In₄TaHf (space group P4/mmm, no. 123), +2% equibiaxial strain in (001) by MACE-MPA-0 (machine-learned potential) → volume 23 Å³ per atom
B3 zinc(II) oxide, +2.4% strain applied along the [001] axis by GGA-PBEsol → volume 12 Å³ per atom [experiment: unstrained ZnO (P63mc): volume 11.90 Å³/atom (293 K, diffraction)]
Mg₂SeTe (space group P3m1, no. 156) by B1WC → theoretical band gap 2.6 eV
Au₂Ni₄MnMgN₂ (space group I4/mmm, no. 139), -3% equibiaxial strain in (100) by HSE03 (remark: not the ground state) → net moment 0.6 μB per atom
TaLaAsO (space group P4/nmm, no. 129), with the lattice vectors of LaTaPO by MACE-MPA-0 (machine-learned potential) (remark: without LO-TO splitting) → top optical phonon 464 cm⁻¹
lead metatantalate (space group P4/mmm, no. 123), +1.5% strain applied along the [001] axis by r²SCAN → energy relative to the unstrained cell 2.935 meV/atom, uniaxial stress, positive in tension 4.372 GPa
CdPSeS₂ (space group C2/m, no. 12) by rVV10 → mean electron mass 0.21 electron masses
ZrTaSeTe3 (space group P3m1), +0.5% biaxial strain in the (0001) plane by rVV10 → density of states within about 0.2 eV of the Fermi level 0.545 states/eV per atom, energy relative to the unstrained cell 0.433 meV/atom, mean in-plane stress, positive in tension 0.492 GPa